DFT results

Crystal, Space group, System, Method, Remark, Highest Γ-point phonon frequency [cm⁻¹], expt.
hexagonal titanium orthosilicate (TiSiO4), P6_3, -, SevenNet-0 (machine-learned potential), without LO-TO splitting, 1119, -
hexagonal Fe5La, P6/mmm, -, DFT (PBEsol), without LO-TO splitting, 298, -
rhombohedral HgCdSeTe, R3m, (0001)-plane biaxial strain: +1%, PET-MAD-S 1.6 (machine-learned potential), without LO-TO splitting, 157, -
orthorhombic ZnMgP2C2, Pmm2, -, PET-OMAD-S (machine-learned potential), without LO-TO splitting, 1191, -
orthorhombic tantalum pentoxide (Ta2O5), Cmmm, (001)-plane biaxial strain: +0.75%, DFT (r2SCAN), without LO-TO splitting, 826, -
cubic InCuLi2, Fm-3m, -, PET-OMat-S (machine-learned potential), without LO-TO splitting, 375, -
rock salt zirconium nitride, Fm-3m, (001)-plane biaxial strain: +2.4%, WC, without LO-TO splitting, 509, -
monoclinic Mg4CaBaAs4, P2/m, (001)-plane biaxial strain: -1.6%, DFT (PBEsol), without LO-TO splitting, 310, -
gamma-copper(I) bromide, -, -, DFT (r2SCAN), without LO-TO splitting, 137, "highest zone-centre phonon = 138 cm⁻¹ (single crystal, 80 K, Raman)"
trigonal Sn2GeSe6, P-31m, (0001)-plane biaxial strain: -1.2%, r2SCAN+D3(BJ), without LO-TO splitting, 276, -
orthorhombic SnGeO4, Cmmm, -, DFT (PBEsol), without LO-TO splitting, 775, -
orthorhombic PbSi3C2Ge2, Cmm2, -, PET-MAD-S 1.6 (machine-learned potential), without LO-TO splitting, 748, -